| crystal | space group | case | functional | remark | result | experimental value |
|---|---|---|---|---|---|---|
| triclinic Co2PdSe4 | P1 | P1 atomic arrangement | SOGGA | doubtful: it includes the strain energy of another functional's geometry | energy relative to the C2/m order 23.16 meV/atom | - |
| trigonal In4Bi | P-3m1 | - | r²SCAN+D3(BJ) | - | reflectance at 589 nm 85.49 %; refractive index at 589 nm 1.672; extinction coefficient at 589 nm 6.241; refractive index at 193 nm 0.161; extinction coefficient at 193 nm 1.909 | - |
| tetragonal YIn2AlP4 | I4/mmm | - | PET-MAD-S 1.6 (machine-learned potential) | - | energy of formation -0.5 eV per atom | - |
| CrB-type vanadium monoboride | - | -2.25% [100] uniaxial strain, lateral dimensions fixed | r2SCAN meta-GGA | - | density of states within about 0.2 eV of the Fermi level 0.283 states/eV per atom; mean Fermi velocity 4.333 10⁵ m/s; energy relative to the unstrained cell 8.006 meV/atom; uniaxial stress, positive in tension -12.81 GPa | - |
| monoclinic MgCrF5 | C2/c | - | DFT (PBEsol) | - | calculated band gap 1.2 eV | - |
| In2Ga3AlAs6 | C222 | +3% biaxial strain in the (001) plane | r2SCAN meta-GGA | - | calculated band gap 0.4 eV | - |
| Li2WF6 | P-31c | - | OFR2 | doubtful: the average over energy may be far from the value at the Fermi level itself, and can even change the other way | density of states within about 0.4 eV of the Fermi level 0.911 states/eV per atom | - |
| tetragonal Ca3CePd4 | P4/mmm | - | SOGGA | - | net moment 0.1 μB per atom | - |
| trigonal InSnCrF6 | P3 | - | rVV10 | - | energy of formation -2.4 eV per atom | - |
| hexagonal V4ZnAlC2 | P-6m2 | uniaxially strained by +3% along [1-100] | r2SCAN meta-GGA | - | mean transverse strain -0.635 % | - |
| Zn5CdB2P2O14 | P1 | - | HSE06 hybrid DFT | - | calculated band gap 5.0 eV | - |
| monoclinic ordered InGaSe1.5Te1.5 | P2/m | - | HSE06+D3(BJ) | doubtful: it includes the strain energy of another functional's geometry | energy of formation -0.4 eV per atom | - |
| low cristobalite (silicon dioxide) | - | applied [001]–[100] shear of +4.5% | HSE06+BSE | - | binding energy of the lowest direct exciton 1.260 eV; refractive index at 589 nm with excitons 1.525 | unstrained SiO2 (low-cristobalite, P41212): refractive index = 1.484 (at 589 nm, 298 K, synthetic, mean index, white light, immersion); unstrained SiO2 (α-quartz, P3121): exciton binding energy = 0.6 eV (single crystal, approximate, absorption edge minus first exciton peak) |
| tetragonal CoMn | P4/mmm | cell parameters taken from IrMn | r2SCAN meta-GGA | - | net moment 0.8 μB per atom | - |
| monoclinic CsTlIn2Cl4 | P2/m | - | DFT (PBEsol) | - | volume 34 Å³ per atom | - |
| rhombohedral MgAl2Se4 | R-3m | - | rev-vdW-DF2 | - | volume 24 Å³ per atom | - |
| orthorhombic Lu2S2Te | Immm | - | r2SCAN meta-GGA | - | volume 28 Å³ per atom | - |
| orthorhombic Rb2PbTe2 | Ibam | - | HSE06 hybrid DFT | doubtful | mean electron mass 0.91 electron masses | - |
| rhombohedral PdPbCl6 | R-3m | - | r²SCAN+rVV10 | - | hole mass (harmonic mean over directions) 1.790 m_e | - |
| trigonal ordered WSSe0.5Te0.5 | P3m1 | - | PBE0@PBE | - | calculated smallest direct gap 2.541 eV | - |
| monoclinic ordered MgHf0.5Zr0.5N2 | P2/m | (001)-plane biaxial strain: -1% | r2SCAN meta-GGA | doubtful | mean electron mass 0.36 electron masses | - |
| hexagonal La5Sb3 | P63/mcm | - | DFT (PBEsol) | - | volume 32 Å³ per atom | - |
| rhombohedral As2O3 (diarsenic trioxide) | R3m | uniaxially strained by -2% along [1-100] | SCAN+rVV10 | - | volume 18 Å³ per atom | unstrained As2O3 (P21/c): volume = 16.25 Å³/atom (100 K, diffraction) |
| tetragonal NdCuSi | P4/nmm | - | r2SCAN meta-GGA | - | volume 20 Å³ per atom | NdCuSi (P63/mmc): volume = 20.01 Å³/atom (diffraction) |